Simulation summary

formula & symmetry & case & experiment & theory & remark & volume [Å³/atom] \\
\hline
K₂Zn₂STe₂ & C2/m, monoclinic & - & - & PET-OMAD-S (machine-learned potential) & - & 29.0 \\
Mg₂LaPd₂ & I4/mmm, tetragonal & - & - & HSE06 hybrid DFT & - & 21.7 \\
InN & F-43m & -1.6% biaxial strain in the (001) plane & unstrained InN (P63mc): volume 15.39 Å³/atom (diffraction) & r2SCAN meta-GGA & - & 15.5 \\
Sn₂SSe₃ & P3̄m1, trigonal & - & - & DFT-LDA & - & 24.0 \\
PdAgCu & P3m1, trigonal & - & - & DFT-LDA & - & 13.8 \\
hafnium(IV) nitride & R3̄m, rhombohedral & - & Hf3N4 (I-43d): volume 10.75 Å³/atom (diffraction) & HSE06 hybrid DFT & - & 12.0 \\
Cs₂SnCl₂Br₂ & I4/mmm, tetragonal & - & - & mBEEF & - & 41.1 \\
CuAu-ordered Ga₂AsP & P4̄m2, tetragonal & - & - & DFT (PBEsol) & - & 21.3 \\
CaMgRh₂N₂ & Fmmm, orthorhombic & - & - & MS-PBEl & - & 14.7 \\
WNi₃ & R3̄m, rhombohedral & - & - & HSE12s & doubtful & 13.0 \\
RbSiH3 & P21/m & - & - & DFT (PBEsol) & - & 17.1 \\
Ga₂S₂Te & Cc, monoclinic & -3% [100] uniaxial strain & - & HSE06 hybrid DFT & - & 25.9 \\
Nb4Rh4Sn3Sb & P-43m & - & - & SOGGA & - & 19.0 \\
SeTe₂ & P1, triclinic & -0.5% biaxial strain parallel to (001) & - & HSE06+D3 & - & 32.2 \\
Li₂Zn₂AsP & Cm, monoclinic & +2.4% [100] uniaxial strain & - & r2SCAN meta-GGA & - & 16.0 \\
C54 titanium digermanide & - & - & volume 15.97 Å³/atom (diffraction) & vdW-DF2 & - & 18.0 \\
GeSi₅C₂ & Pmm2, orthorhombic & +1.2% [100] uniaxial strain & - & DFT (PBEsol) & - & 14.8 \\
Ir4CuPd5 & P2/m & - & - & PET-MAD-S 1.6 (machine-learned potential) & - & 14.3 \\
SbNTe & P2₁/c, monoclinic & +2% biaxial strain parallel to (001) & - & rVV10 & - & 35.4 \\
Cd₂HgSSe₂ & P3m1, trigonal & - & - & Stillinger-Weber (force field) & - & 26.8 \\
D03-ordered triiron aluminide & - & -1% biaxial strain parallel to (001) & - & r2SCAN meta-GGA & - & 12.3 \\
Ca₂IrH₅ & I4mm, tetragonal & - & - & r2SCAN meta-GGA & - & 11.7 \\
MnCo₂Ge & Fm3̄m, cubic & +0.8% [111] uniaxial strain & - & DFT (PBEsol) & - & 11.3 \\
Sr₂Sc₂O₅ & C2/m, monoclinic & - & - & PET-OMat-S (machine-learned potential) & - & 14.4 \\